Calculated properties

According to r²SCAN+rVV10+SOC, TiSiO4 (space group I41/a, #88) has a volume of 8.8 Å³/atom.
According to rev-vdW-DF2, HfGeS (space group P4/nmm, #129) has a volume of 17.5 Å³/atom. Measurements on it find a volume of 17.25 Å³/atom (diffraction).
At the DFT (LDA) level, CsLiTeBr4Cl2 (space group C2, #5) shows a volume of 33.4 Å³/atom.
According to mBEEF, NaAgS (space group F-43m, #216) has a volume of 20.8 Å³/atom.
According to DFT-PBEsol, CuAg2In (space group I4/mmm, #139) has a volume of 16.4 Å³/atom.
According to r²SCAN-L, scheelite-type LuVO4 (under biaxial strain of -2.4% in the (110) plane) has a volume of 11.2 Å³/atom. Experimentally, unstrained LuVO4 (I41/amd) has a volume of 12.80 Å³/atom (298 K, diffraction).
At the PET-OMat-S (machine-learned potential) level, MgTe (space group F-43m) (-0.8% biaxial strain in the (001) plane) shows a volume of 34.4 Å³/atom. In the lab, unstrained MgTe (P63mc) shows a volume of 33.00 Å³/atom (diffraction).
According to DFT-PBEsol, Rh3Co (space group Pm-3m, #221) has a volume of 12.9 Å³/atom.